According to rMS-RPBEl, the (110) surface of Ru4Ir5 (I4/mmm) (11.4 Å film) (remark: doubtful: it includes the strain energy of another functional's geometry) has a surface energy of 3.51 J/m².
According to DFT-PBEsol, hexagonal LaBr3 (P63/m, #176) has a volume of 30.2 Å³ per atom. When it is measured, the volume is 30.98 Å³/atom (diffraction).
At the HSE06+D3(BJ) level, Zr3HfS6Se2 (P2/m, #10) shows a calculated widest gap near the Fermi level of 1.243 eV and a calculated gap between filled and empty levels of 1.243 eV.
According to DFT-r2SCAN, neutral v_Ta (site 1 of 2) in VTa4HfC4 (P2/m, #10) (supercell size: 30 atoms, reference: pure elements) has a formation energy of 5.58 eV.